HSE gives CdB2O4 in P21/c a computed minimum direct band gap of 5.10 eV and a mass per unit volume of 4.35 g/cm3.

r2SCAN+rVV10 gives Na2MgH4 in I4/mmm a computed minimum direct band gap of 4.58 eV.

When LaF3 (P-3c1) is measured, the band gap is 9.7 eV. HSE predicts that LaF3 in P63/m has a computed minimum direct band gap of 9.83 eV.

r²SCAN gives LiUN2 in P-3m1 a computed minimum direct band gap of 0.72 eV.

GGA-PBE gives LuTaO4 in P21 a computed minimum direct band gap of 3.40 eV.

HSE gives Cs2RbHgF6 in Fm-3m a computed minimum direct band gap of 1.22 eV.

Experiment gives V3O5 (monoclinic, low-temperature, P2/c) an optical gap of 0.62 eV (below the 430 K transition, optical data). r2SCAN+U predicts that V3O5 in P-1 has a computed minimum direct band gap of 0.60 eV.

HSE predicts that Pa2Mo2O11 in Cmm2 has a computed minimum direct band gap of 4.43 eV.

HSE predicts that CsBaPdS7 in Cm has a computed minimum direct band gap of 2.06 eV.

r2SCANh gives AgBSeS in I212121 a computed minimum direct band gap of 2.85 eV, a mass per unit volume of 5.46 g/cm3 and a signed distance to the hull of all other phases (positive above) of 64 meV per atom.

HSE gives TlBrF2 in C2/m a computed minimum direct band gap of 2.55 eV.

In experiments on CoCl2 (R-3m), the optical gap is 3.35 eV (single crystal, charge-transfer absorption edge). HSE predicts that CoCl2 in Imma has a computed minimum direct band gap of 3.94 eV.

HSE predicts that double perovskite Cs2NaScCl6 has a computed minimum direct band gap of 5.54 eV.

HSEsol gives CsAgBr2 in Cmcm a computed minimum direct band gap of 3.63 eV, a mass per unit volume of 5.06 g/cm3 and a signed distance to the hull of all other phases (positive above) of 0 meV per atom.

HSE predicts that BaCrSi2O6 in I4/mmm has a computed minimum direct band gap of 4.18 eV.

r2SCANh predicts that SrSiAs2 in I-42d has a computed minimum direct band gap of 1.84 eV, a mass per unit volume of 4.34 g/cm3 and a signed distance to the hull of all other phases (positive above) of 31 meV per atom.